First-principles data

Crystal	Symmetry	System	Theory	Calculated smallest direct gap [eV]	experiment
(11-20) sodium lanthanum oxide surface	R-3m, #166	7.3 Å film	HSE06@PBE	3.812	-
germanium(IV) selenide	I-42d, #122	-	PBEsol	1.602	GeSe2 (P21/c): band gap = 2.5 eV (crystalline)
rutile SnO2	P42/mnm	(100) surface, 11.9 Å film	HSE06@PBE	3.141	bulk SnO2 (rutile, P42/mnm): band gap = 3.62 eV (298 K)
CdZnSSe	Pmc2_1, #26	-	HSE06@PBE	1.927	Cd0.5Zn0.5S0.5Se0.5 (wurtzite, P63mc): band gap = 2.43 eV (film, 300 K, optical transmission)
(11-20) SrPbCl4 surface	R-3m, #166	5.0 Å film	PBE0@PBE	6.071	-
(100) In5As4Sb surface	I-4m2, #119	8.8 Å film	PBEsol	0.674	-
InGaSe2	Cm, #8	-	HSE06@PBE	1.122	-
beta-Ge3N4	P63/m	(0001) surface, 6.2 Å film	HSE06@PBE	2.394	-
(110) H4NBr phase IV surface	-	8.4 Å film	PBE0@PBE	5.604	-
β-Ga2O3	C2/m	(100) surface, 6.1 Å film	revPBE+D3(BJ)	2.104	bulk Ga2O3 (β, monoclinic, C2/m): smallest direct gap = 4.76 eV
InAl3As4	Cm	(010) surface, 10.2 Å film	HSE06@PBE	1.802	-
HfTiO4	I-4m2	(100) surface, 3.9 Å film	HSE03	5.324	-